First-principles data

Q: What does r2SCAN+rVV10 give for BiSiTe3 in P-31m, #162 (at 600 K)?
A: The κL,a is 1.4 W/mK, the b-axis lattice thermal conductivity is 1.4 W/mK and the c-axis lattice thermal conductivity is 0.48 W/mK.

Task: estimate the DFT (r2SCAN) result for ZnTeO4 in Pbcn, #60.
Answer: vibrational frequency with the highest IR intensity 244 cm⁻¹, intensity of the strongest IR band 561 km/mol, total intensity of the IR-active modes 4219 km/mol and highest LO frequency of the IR-active modes 784 cm⁻¹

Q: What does DFT (r2SCAN) give for BaGaSnH in P3m1, #156?
A: The mean ε∞ is 15.62.

Task: estimate the r2SCAN + spin-orbit coupling result for Ca3VN3 in Cmcm, #63 (remark: The undoped crystal's own electrons and holes change the coefficient by 10 μV/K or more up to 10¹⁹ per cm³ at 900 K, and the second set's often at heavier doping and lower temperature too. Those values hang on the gap, and on giving electrons and holes the same relaxation time. r2SCAN usually makes a gap too narrow. HSE06 gives these bands a gap of 1.89 eV).
Answer: σ/τ at zero doping and T = 600 K 0.00078 ×10¹⁸ per Ω m s and σ/τ at zero doping and T = 900 K 0.036 ×10¹⁸ per Ω m s

Q: What does DFT (PBEsol) give for CrCoGe in P63/mmc, #194?
A: The a-axis resistivity at 300 K is 44 uOhm cm and the resistivity parallel to c at 300 K is 58 uOhm cm.

Task: estimate the r2SCAN+U and HSE06 result for Mg6CoO8 in Fm-3m, #225.
Answer: vibrational frequency with the highest IR intensity 452 cm⁻¹, intensity of the strongest IR band 3539 km/mol, total intensity of the IR-active modes 8036 km/mol and highest LO frequency of the IR-active modes 700 cm⁻¹

Q: What does DFT (r2SCAN) give for La6FeGe2S14 in P3, #143?
A: The root mean square atomic displacement (S, ∥ c, 298 K) is 0.096 Å and the root-mean-square displacement of sulfur perpendicular to the c axis at 298 K is 0.098 Å.

Task: estimate the r2SCAN + spin-orbit coupling result for conduction electrons in SrMgGe in Pnma, #62 (remark: The undoped crystal's own electrons and holes change the coefficient by 10 μV/K or more up to 10¹⁹ per cm³ at 600 K and up to 10²⁰ at 900 K, and the second set's often at heavier doping and lower temperature too. Those values hang on the gap, and on giving electrons and holes the same relaxation time. r2SCAN usually makes a gap too narrow. HSE06 gives these bands a gap of 0.35 eV).
Answer: maximum power factor divided by relaxation time at 300 K with a Seebeck coefficient magnitude of at least 100 μV/K 14 ×10¹⁰ W/(m K² s)

Task: estimate the DFT (r2SCAN) result for Na3Y3(BO3)4 in P63mc, #186.
Answer: maximum thickness-shear-mode (TSM) coupling coefficient k² 2.2 %, maximum effective transverse piezoelectric coefficient e31,f 0.26 C/m2 and maximum thin-film energy harvesting figure of merit 0.64 GPa

Q: What does r2SCAN+rVV10 give for K3OI in Pm-3m (at 300 K)?
A: The lattice heat conductivity is 0.97 W/mK, the isotopically pure κph is 0.97 W/mK, the lattice thermal conductivity at a grain size of 100 nm is 0.87 W/mK, the thermal diffusivity of the lattice is 0.71 mm²/s, the ρc_v is 1.37 MJ/(m³ K) and the Cv-weighted anharmonic phonon linewidth as % of frequency is 5.2.

Task: estimate the r2SCAN + spin-orbit coupling result for hole transport in MgC2 in P42/mnm, #136.
Answer: thermoelectric power at 900 K and a carrier density of 1e+18 cm⁻³ 855 uV/K, thermoelectric power at 900 K and a carrier density of 1e+19 cm⁻³ 657 uV/K, thermoelectric power at 900 K and a carrier density of 1e+20 cm⁻³ 459 uV/K and thermoelectric power at 900 K and a carrier density of 1e+21 cm⁻³ 264 uV/K

Task: estimate the DFT (r2SCAN) result for SrMnAsF in P4/nmm, #129 (at 300 K).
Answer: κL,a 8.1 W/mK, b-axis lattice thermal conductivity 8.1 W/mK and c-axis lattice thermal conductivity 4.4 W/mK

Q: What does hybrid DFT (HSE06) give for CeOCl in P4/nmm, #129?
A: The high-frequency dielectric constant is 3.98, the optical index n is 1.99, the refractive index anisotropy (Δn) is 0.059, the normal-incidence reflectance below the band gap is 0.110 and the electronic polarizability is 6.82 Å³ per formula unit.

Task: estimate the HSE06 + spin-orbit coupling result for hole transport in Mg(IO3)2 in P21, #4 (remark: The holes are so heavy that they may hop rather than move in bands, which the calculation assumes).
Answer: thermoelectric power at 900 K and a carrier density of 1e+18 cm⁻³ 848 uV/K, thermoelectric power at 900 K and a carrier density of 1e+19 cm⁻³ 650 uV/K, thermoelectric power at 900 K and a carrier density of 1e+20 cm⁻³ 451 uV/K and thermoelectric power at 900 K and a carrier density of 1e+21 cm⁻³ 254 uV/K

Q: What does r2SCAN + spin-orbit coupling give for hole transport in BaSrPdO3 in C2/m, #12 (remark: The undoped crystal's own electrons and holes change the coefficient by 10 μV/K or more up to 10¹⁹ per cm³ at 600 K and up to 10²⁰ at 900 K, and the second set's often at heavier doping and lower temperature too. Those values, of which some even have their sign reversed, hang on the gap, and on giving electrons and holes the same relaxation time. r2SCAN usually makes a gap too narrow. HSE06 gives these bands a gap of 2.01 eV)?
A: The maximum power factor per unit relaxation time (PF/τ) at 300 K is 16 ×10¹⁰ W/(m K² s), the maximum power factor per unit relaxation time (PF/τ) at 600 K is 37 ×10¹⁰ W/(m K² s) and the maximum power factor per unit relaxation time (PF/τ) at 900 K is 50 ×10¹⁰ W/(m K² s).

Q: What does DFT (r2SCAN) give for BaSrSiO4 in P212121, #19 (at 300 K)?
A: The phonon frequency below which 50% of the heat is carried for a grain size of 100 nm is 57 cm⁻¹ and the phonon frequency below which 90% of the heat is carried for a grain size of 100 nm is 231 cm⁻¹.

Q: What does r2SCAN + spin-orbit coupling give for holes in Cs2PdI2Br4 in I4/mmm (remark: The undoped crystal's own electrons and holes change the coefficient by 10 μV/K or more up to 10¹⁹ per cm³ at 600 K and up to 10²⁰ at 900 K, and the second set's often at heavier doping and lower temperature too. Those values, of which some even have their sign reversed, hang on the gap, and on giving electrons and holes the same relaxation time. r2SCAN usually makes a gap too narrow. HSE06 gives these bands a gap of 1.02 eV)?
A: The thermoelectric power at 300 K and a carrier density of 1e+18 cm⁻³ is 522 uV/K, the thermoelectric power at 300 K and a carrier density of 1e+19 cm⁻³ is 327 uV/K, the thermoelectric power at 300 K and a carrier density of 1e+20 cm⁻³ is 160 uV/K and the thermoelectric power at 300 K and a carrier density of 1e+21 cm⁻³ is 58 uV/K.

Task: estimate the DFT (r2SCAN) result for VAu4 in I4/m (at 300 K).
Answer: median MFP of heat-carrying phonons 11 nm, median group velocity vg of the heat carriers 1.5 km s⁻¹ and median τ of heat-carrying phonons 6.6 ps

Task: estimate the DFT (r2SCAN) result for AlAs in P42/mnm, #136.
Answer: Fröhlich polaron constant α of conduction electrons 0.241, polaron binding energy for electrons 12 meV, electron polaron mass 0.32 m₀, hole Fröhlich parameter αh 0.317, hole polaron binding energy 15 meV and average LO phonon energy 48 meV

Q: What does r2SCAN + spin-orbit coupling give for hole transport in Y2ZnS4 thiospinel (remark: The undoped crystal's own electrons and holes change the coefficient by 10 μV/K or more up to 10¹⁸ per cm³ at 900 K, and the second set's often at heavier doping and lower temperature too. Those values hang on the gap, and on giving electrons and holes the same relaxation time. r2SCAN usually makes a gap too narrow. HSE06 gives these bands a gap of 1.61 eV)?
A: The thermoelectric power at 300 K and a carrier density of 1e+18 cm⁻³ is 561 uV/K, the thermoelectric power at 300 K and a carrier density of 1e+19 cm⁻³ is 364 uV/K, the thermoelectric power at 300 K and a carrier density of 1e+20 cm⁻³ is 185 uV/K and the thermoelectric power at 300 K and a carrier density of 1e+21 cm⁻³ is 68 uV/K.

Q: What does DFT (r2SCAN) give for betaII-Li2ZnSiO4?
A: The r.m.s. amplitude of vibration of lithium parallel to the a axis at 298 K is 0.099 Å, the root-mean-square displacement of lithium atoms along b at 298 K is 0.096 Å, the root mean square atomic displacement (Li, ∥ c, 298 K) is 0.103 Å, the r.m.s. amplitude of vibration of zinc parallel to the a axis at 298 K is 0.075 Å, the root-mean-square displacement of zinc atoms along b at 298 K is 0.085 Å and the root mean square atomic displacement (Zn, ∥ c, 298 K) is 0.083 Å.

Q: What does r2SCAN+rVV10 give for SrMgTe2 in Pnma, #62?
A: The mean vibrational wavenumber of the Sr sublattice is 105 cm⁻¹, the mean vibrational wavenumber of the Mg sublattice is 206 cm⁻¹ and the mean vibrational wavenumber of the Te sublattice is 88 cm⁻¹.

Q: What does DFT (r2SCAN) give for sulvanite Cu3NbSe4 in P-43m, #215?
A: The cv at 298 K is 0.314 J g⁻¹ K⁻¹.

Task: estimate the r2SCAN+rVV10 result for PdSiSe3 in C2/m, #12 (at 300 K).
Answer: κL,a 1.1 W/mK, b-axis lattice thermal conductivity 24 W/mK and c-axis lattice thermal conductivity 1.3 W/mK

Q: What does HSE06 + spin-orbit coupling give for conduction electrons in GaAlO3 in Pna21, #33?
A: The thermoelectric power at 600 K and a carrier density of 1e+18 cm⁻³ is -447 uV/K, the thermoelectric power at 600 K and a carrier density of 1e+19 cm⁻³ is -254 uV/K and the thermoelectric power at 600 K and a carrier density of 1e+20 cm⁻³ is -93 uV/K.

Task: estimate the DFT (r2SCAN) result for CaC6 in R-3m, #166.
Answer: pressure dependence ∂νi/∂P of the highest-frequency vibration 6.8 cm-1/GPa, mode Grüneisen parameter γ(ω_max) 0.55, minimum mode Grüneisen parameter for frequencies at or above 50 cm-1 -3.3 and volumetric elastic modulus 119 GPa
As measured, CaC6 (R-3m) has a bulk modulus of 119 GPa (rhombohedral, 300 K, synchrotron x-ray diffraction in diamond-anvil cell).

Q: What does HSE06 + spin-orbit coupling give for hole transport in half-Heusler MgAgSb?
A: The maximum power factor per unit relaxation time (PF/τ) at 300 K is 0.53 ×10¹⁰ W/(m K² s), the maximum power factor per unit relaxation time (PF/τ) at 600 K is 2.2 ×10¹⁰ W/(m K² s) and the maximum power factor per unit relaxation time (PF/τ) at 900 K is 4.8 ×10¹⁰ W/(m K² s).

Q: What does r2SCAN+U give for goethite (FeO(OH)) in Pnma?
A: The net spin moment is 0.00 μ_B/atom.

Task: estimate the DFT (r2SCAN) result for Na5VO5 in Pbcm.
Answer: hole Fröhlich parameter αh 21.0 and average LO phonon energy 48 meV

Q: What does r2SCAN+rVV10 give for InOBr in Pmmn, #59?
A: The mean vibrational wavenumber of the In sublattice is 161 cm⁻¹, the mean vibrational wavenumber of the O sublattice is 426 cm⁻¹ and the mean vibrational wavenumber of the Br sublattice is 111 cm⁻¹.

Task: estimate the DFT (r2SCAN) result for Ca3SnH2 in Cmcm, #63.
Answer: Ca RMS displacement per axis at 298 K 0.120 Å, Sn RMS displacement per axis at 298 K 0.110 Å and H RMS displacement per axis at 298 K 0.152 Å

Q: What does DFT (r2SCAN) give for Lu2Ru2O7 in Fd-3m, #227 (remark: without LO-TO splitting)?
A: The top zone-centre optical mode is 720 cm⁻¹.